Simulation summary

Within GGA-PBE, AgKO4Y2(010) surface (C2/m) (3.4 Å thick film) is found to have a theoretical Eg^dir of 2.164 eV.
LiNa3S4(11-20) surface (P-6m2) (8.6 Å thick film) was studied in DFT-LDA, where its theoretical Eg^dir equals 1.202 eV.
Within PBE0@PBE, Al4As2GaP3 (Imm2) is found to have a theoretical Eg^dir of 2.779 eV.
As measured, BN (hexagonal (h-BN), P63/mmc) has a smallest direct gap of 6.45 eV (film, doped, 300 K, photocurrent excitation spectroscopy). Within r2SCAN meta-GGA, the (110) surface of BN (F-43m) (3.8 Å film) is found to have a theoretical Eg^dir of 1.280 eV.
Within DFT-LDA, BeCdHgSe3 (P3m1) (remark: doubtful: the gap is so narrow that the bands may be crossed or inverted) is found to have a theoretical Eg^dir of 0.069 eV.
GeSc2Se2Te2 (Imm2) was studied in HSE06 hybrid DFT, where its theoretical Eg^dir equals 0.873 eV.
Within DFT-LDA, the (11-20) surface of Al2GaP2As (P3m1) (5.9 Å film) is found to have a theoretical Eg^dir of 0.446 eV.
AlGaTe2 (P3m1) was studied in HSE06@PBE, where its theoretical Eg^dir equals 1.630 eV.
Experiment gives MgO2Zn (alloy, P63mc) a band gap of 4.5 eV (film). Within HSE06@PBE, MgO2Zn(11-20) surface (P3m1) (6.5 Å thick film) is found to have a theoretical Eg^dir of 4.004 eV.
When bulk HfO2 (phase not stated) is measured, the smallest direct gap is 5.9 eV. A (100)-oriented surface of HfO2 (hafnium oxide) (Pca21) (7.8 Å thick film) was studied in GGA-PBEsol, where its theoretical Eg^dir equals 4.064 eV.
Within SCAN, the (11-20) surface of InGaAlAs3 (P3m1) (10.4 Å film) is found to have a theoretical Eg^dir of 1.187 eV.
The (11-20) surface of InGaPAs (R3m) (4.1 Å film) was studied in GGA-PBE, where its theoretical Eg^dir equals 1.903 eV.